Calculations on Co2RuO4 [Imma] (+2% uniaxial strain along [010], other dimensions held) with PBE yield a magnetic moment of 0.38 μB per atom.
Calculations on calcium nickel oxide (Ca3Ni2O6) [R-3c] with PBE+U yield an a of 9.087 Å and a c lattice constant of 10.59 Å.
Calculations on Si3Sb4 [P6_3/m] (uniaxial strain ε = +1.5% along [1-100]) with PBEsol yield a c lattice constant of 4.322 Å, a ρ_calc of 4.284 g/cm3, a mean nearest-neighbour distance of 2.626 Å, a shortest Si nearest-neighbour distance of 2.606 Å, a largest Si–ligand distance in the first coordination shell of 2.664 Å and an average transverse strain of -0.421 %.
Measurements on unstrained SiC (4H, P63mc) find a hole mass of 1 m_e (density-of-states). Calculations on 8H-silicon carbide (+1.5% [11-20] uniaxial strain, lateral dimensions fixed) with r2SCAN yield a hole effective mass mh* harmonically averaged over directions of 0.536 mₑ.
Calculations on Sn2OS [P-4m2] (at the lattice parameters of Pb2OS) with HSE06@PBE yield a theoretical Eg^dir of 0.749 eV.
Calculations on indium vanadium carbide (InVC2) [P6_3mc] with PBEsol yield a hole effective mass mh* harmonically averaged over directions of 0.688 mₑ.
With PBEsol, we obtain for Mg2SnGeO6 [Cm] a shortest Ge nearest-neighbour distance of 1.716 Å and a largest Ge–ligand distance in the first coordination shell of 1.861 Å.
With PBE, we obtain for Pt3NiGe2Si2 [Pm] (+3% biaxial strain in the (100) plane, other dimensions held) a DOS within ~0.2 eV of EF of 0.343 states/eV per atom, an E(ε) − E(0) of 23.84 meV/atom and a ⟨σ∥⟩ (tension positive) of 7.286 GPa.
Calculations on MoFe [Cmme] (+1% uniaxial strain along [100]) with LDA yield a magnetic moment of 1.04 μB per atom.
With PBEsol, we obtain for an atomically thin sheet of Mo4S6TeSe (remark: doubtful) an ionization potential (IP) of 6.03 eV.
Calculations on strontium zirconium tin oxide (Sr2ZrSnO6) [Fm-3m] with PBEsol yield a ρ_calc of 5.811 g/cm3, a mean nearest-neighbour distance of 2.212 Å, an a of 8.193 Å and an average nearest-neighbor distance at the 12-coordinate Sr site of 2.897 Å.
In experiments on Ni (Fm-3m), the volume is 10.94 Å³/atom (293 K, diffraction). Calculations on hexagonal close-packed nickel with LDA yield a cell volume per atom of 10.1 Å3/atom.
With HSE06, we obtain for Sc2InGaN4 [Cmmm] a theoretical Eg^dir of 1.552 eV.
With WC, we obtain for Pb3HfNb2O9 [Cmmm] (+2% biaxial strain in the (100) plane, other dimensions held) a DOS within ~0.4 eV of EF of 0.322 states/eV per atom, an E(ε) − E(0) of 13.35 meV/atom and a ⟨σ∥⟩ (tension positive) of 7.509 GPa.
Calculations on GeSi2O6 [C222] (-2.25% equibiaxial strain in (001)) with SevenNet-0 (machine-learned potential) yield a cell volume per atom of 14.6 Å3/atom.
Calculations on K2NaBiF6 [P4/mmm] (at 1.5 GPa) with PBEsol yield a cell volume per atom of 18.0 Å3/atom.